Calculations on Li3Sb in Fm-3m (-0.8% uniaxial strain along [110]) with PBE (remark: doubtful: the result may have an error that comes from the set-up or the analysis) yield an electron effective mass m* of 0.36 m0.
With PBE, we obtain for YLiGe in P6$_3$mc, #186 a density of electronic states g(E) within roughly 0.2 eV on either side of the Fermi level of 0.186 states/eV per atom.
With PBE, we obtain for GaP (+0.5% biaxial strain parallel to (001)) a hole effective mass (harmonic mean over directions) of 0.211 m0. Measurements on unstrained GaP (F-43m) find a hole mass of 0.5 m_e (mean value).
Calculations on SrCd$_2$Si$_2$ in I4/mmm, #139 with LDA yield an average volume per atom of 21.1 Å3/atom.
Calculations on half-Heusler LiZnP (uniaxial ε_[111] = -2.25%, ε$_⊥$ = 0) with HSE06@PBE yield a calculated energy gap of 1.79 eV. In the lab, unstrained LiZnP (half-Heusler, F-43m) shows a band gap of 2.04 eV.
Calculations on GaF3 in R-3c with PET-OMAD-S (machine-learned potential) yield an average volume per atom of 11.8 Å3/atom. In the lab, GaF3 (R-3c) shows a volume of 11.77 Å³/atom (293 K, diffraction).
Calculations on MgCdSe$_2$ in P3m1, #156 (in the MgZnSe$_2$ lattice) with LDA yield a hole effective mass (harmonic mean over directions) of 0.346 m0.
Calculations on LuBi2O4Br in P4/mmm with PET-OMAD-S (machine-learned potential) yield an average volume per atom of 16.9 Å3/atom. In experiments on it, the volume is 16.82 Å³/atom (diffraction).